Calculated properties

We ran PET-OMat-S+D3(BJ) (machine-learned potential) on W2Se3Te [No. 44] and found that its shear modulus (Hill average) is 34.21 GPa, its Young's modulus (Hill average) is 84.38 GPa and its Poisson's ratio (Hill average) is 0.233.

We ran PET-OMAD-S (machine-learned potential) on Al5NP2As2 [No. 160] and found that its shear modulus (Hill average) is 30.97 GPa, its Young's modulus (Hill average) is 82.85 GPa, its elastic constant C11 is 120.0 GPa, its elastic constant C12 is 76.18 GPa, its elastic constant C13 is 50.01 GPa and its elastic constant C33 is 174.6 GPa.

We ran GFN1-xTB (tight binding) on Al6P2NAs3 [No. 157] and found that its shear modulus (Hill average) is 31.41 GPa, its Young's modulus (Hill average) is 82.08 GPa, its elastic constant C11 is 117.6 GPa, its elastic constant C12 is 56.94 GPa, its elastic constant C13 is 37.23 GPa and its elastic constant C33 is 138.6 GPa.

We ran SevenNet-0 (machine-learned potential) on VMnFe4 [P63mc] and found that its shear modulus (Hill average) is 61.31 GPa, its Young's modulus (Hill average) is 162.6 GPa, its elastic constant C11 is 263.3 GPa, its elastic constant C12 is 109.2 GPa, its elastic constant C13 is 98.60 GPa and its elastic constant C33 is 263.7 GPa.

When CuAu3 [No. 221] is calculated with SevenNet-l3i5 (machine-learned potential), the shear modulus (Hill average) is 23.25 GPa, the Young's modulus (Hill average) is 65.98 GPa, the elastic constant C11 is 159.6 GPa, the elastic constant C12 is 123.8 GPa, the elastic constant C44 is 27.68 GPa and the Poisson's ratio (Hill average) is 0.419.

We ran SevenNet-l3i5 (machine-learned potential) on MnFe2Co8Ni [No. 35] and found that its shear modulus (Hill average) is 84.41 GPa and its Young's modulus (Hill average) is 222.7 GPa.

We ran MACE-MPA-0 (machine-learned potential) on Al2PSb [No. 115] and found that its shear modulus (Hill average) is 34.45 GPa, its Young's modulus (Hill average) is 89.13 GPa, its elastic constant C11 is 122.0 GPa, its elastic constant C12 is 38.55 GPa, its elastic constant C13 is 56.19 GPa and its elastic constant C33 is 102.2 GPa.

We ran PET-OMat-S (machine-learned potential) on Mo3W5N8 [No. 8] and found that its shear modulus (Hill average) is 191.6 GPa, its Young's modulus (Hill average) is 482.1 GPa, its Poisson's ratio (Hill average) is 0.258, its longitudinal speed of sound in a polycrystal is 6.632 km/s, its transverse speed of sound in a polycrystal is 3.786 km/s and its elastic Debye temperature is 576.7 K.

When FePd (iron palladium) [No. 12] is calculated with PET-OMat-S (machine-learned potential), the shear modulus (Hill average) is 43.58 GPa, the Young's modulus (Hill average) is 119.5 GPa, the Poisson's ratio (Hill average) is 0.370, the longitudinal speed of sound in a polycrystal is 4.671 km/s, the transverse speed of sound in a polycrystal is 2.119 km/s and the elastic Debye temperature is 296.0 K.

When InGa2Al2N5 [R3m] is calculated with MACE-MPA-0+D3(BJ) (machine-learned potential), the shear modulus (Hill average) is 89.79 GPa, the Young's modulus (Hill average) is 229.4 GPa, the elastic constant C11 is 315.8 GPa, the elastic constant C12 is 106.1 GPa, the elastic constant C13 is 79.20 GPa and the elastic constant C33 is 389.2 GPa.

We ran GGA-PBEsol on In6As5N [P31m] and found that its shear modulus (Hill average) is 26.94 GPa, its Young's modulus (Hill average) is 70.82 GPa, its elastic constant C11 is 101.5 GPa, its elastic constant C12 is 49.57 GPa, its elastic constant C13 is 36.94 GPa and its elastic constant C33 is 122.9 GPa.

When cubic tin telluride is calculated with PET-OMAD-S (machine-learned potential), the shear modulus (Hill average) is 21.67 GPa, the Young's modulus (Hill average) is 55.73 GPa, the Poisson's ratio (Hill average) is 0.286, the longitudinal speed of sound in a polycrystal is 3.309 km/s, the transverse speed of sound in a polycrystal is 1.811 km/s and the elastic Debye temperature is 191.5 K. When SnTe (Fm-3m) is measured, the shear modulus is 20.8 GPa (isotropic average of measured elastic constants), the Young's modulus is 51.2 GPa (ultrasonic pulse echo), the Poisson's ratio is 0.267 (isotropic average of measured elastic constants), the longitudinal speed of sound is 3005 m/s, the transverse speed of sound is 1838 m/s and the Debye temperature is 150 K (rock salt, 300 K).

When dhcp magnesium [No. 194] (initialized in the P63/mmc phase) is calculated with EAM (force field), the shear modulus (Hill average) is 18.57 GPa, the Young's modulus (Hill average) is 47.80 GPa, the elastic constant C11 is 65.97 GPa, the elastic constant C12 is 28.35 GPa, the elastic constant C13 is 17.57 GPa and the elastic constant C33 is 77.30 GPa. In the lab, Mg (hcp, P63/mmc) shows a shear modulus of 17 GPa and a Young's modulus of 44 GPa (293 K).

We ran MACE-MPA-0 (machine-learned potential) on PtNi3Ge4 [Pm] and found that its shear modulus (Hill average) is 48.51 GPa and its Young's modulus (Hill average) is 128.8 GPa.

When Ba2CaWO6 (barium calcium tungstate) [No. 87] is calculated with GGA-PBE, the shear modulus (Hill average) is 21.22 GPa, the Young's modulus (Hill average) is 59.86 GPa, the elastic constant C11 is 181.9 GPa, the elastic constant C12 is 74.41 GPa and the elastic constant C13 is 68.70 GPa.

When Ti [Fm-3m] is calculated with PET-OMat-S (machine-learned potential), the shear modulus (Hill average) is 34.30 GPa, the Young's modulus (Hill average) is 90.75 GPa, the elastic constant C11 is 116.1 GPa, the elastic constant C12 is 70.15 GPa and the elastic constant C44 is 44.89 GPa. Experimentally, Ti (P63/mmc) has a Young's modulus of 107 GPa (in tension). Experimentally, Ti (phase not stated) has a shear modulus of 44 GPa (listed as C44 of isotropic polycrystal).